Simulation summary

| Compound | Space group | Case | Theory | Formation energy from the elements [eV atom⁻¹] | measured |
|---|---|---|---|---|---|
| lanthanum polyphosphate | C2/m | - | r2SCAN meta-GGA | -2.72 | - |
| LiSr4N2F3 | C2/m | - | r2SCAN meta-GGA | -2.28 | - |
| ZrCu2Zn | Fm-3m | - | r2SCAN+rVV10 | -0.25 | - |
| BaCaAs | I4/mmm | - | DFT (PBEsol) | -0.99 | - |
| OsZn2H6 | Fm-3m | - | r2SCAN+rVV10 | 0.04 | - |
| Li3NiNCl | Pmm2 | - | r2SCAN meta-GGA | -0.92 | - |
| NaHg2O2I | P6222 | - | r2SCAN meta-GGA | -0.82 | - |
| PbBi2Si2O8 | R-3m | - | r2SCAN+rVV10 | -2.06 | - |
| K2Li2TiSe4 | C222 | - | r2SCAN meta-GGA | -1.44 | - |
| defect chalcopyrite cadmium indium telluride | - | - | r2SCAN meta-GGA | -0.51 | - |
| RbIn2Ga2P2 | Immm | - | DFT (PBEsol) | -0.16 | - |
| TiNbTlC | P-6m2 | - | DFT (PBEsol) | -0.55 | - |
| Na2Cu2ZrS4 | C2/m | - | r2SCAN+rVV10 | -1.23 | - |
| NaLi2AlAs2 | I-42d | - | r2SCAN+rVV10 | -0.72 | - |
| Au4Zn3Bi2 | I4/mmm | - | r2SCAN+rVV10 | -0.09 | - |
| TaW4SiB2 | I4/mcm | - | r2SCAN meta-GGA | -0.36 | - |
| ThNBr | P4/nmm | - | HSE06+D3 | -2.19 | - |
| KRhO2 | P63/mmc | - | r2SCAN meta-GGA | -1.28 | - |
| Ra2Pd2Hg | Immm | - | r2SCAN meta-GGA | -0.48 | - |
| Sr2FeRuO4 | I4/mmm | - | r2SCAN meta-GGA | -2.05 | - |
| cesium palladium(IV) bromide | P-3m1 | - | r2SCAN+rVV10 | -1.15 | - |
| zirconium(IV) selenide | R-3m | - | r2SCAN+D4 | -1.57 | - |
| LiSi2P3 | Cc | - | r2SCAN+rVV10 | -0.36 | - |
| CsPt2Se3 | R-3m | no spin | r2SCAN+rVV10 | -0.76 | - |
| rock-salt MoH | - | - | r2SCAN meta-GGA | 0.06 | - |
| Rb2YInCl6 | P21/c | - | HSE06+D3 | -2.16 | - |
| lithium metaborate | R-3c | - | r2SCAN meta-GGA | -2.45 | LiBO2 (P21/c): formation enthalpy -1032.2 kJ/mol (298.15 K) |
| KSi | P-43n | - | r2SCAN meta-GGA | -0.14 | - |
| ThGeH | P-6m2 | - | DFT (PBE) | -0.48 | - |
| perovskite samarium manganite | - | - | r2SCAN meta-GGA | -3.00 | - |
| C15 YIr2 | - | - | DFT (PBEsol) | -0.79 | formation enthalpy -178 kJ/mol, or -0.616 eV per atom (give or take 0.029, by direct-synthesis calorimetry) |
| UB2O6 | C2/c | - | r2SCAN+rVV10 | -2.89 | formation enthalpy -2543 kJ/mol (298.15 K, reaction calorimetry) |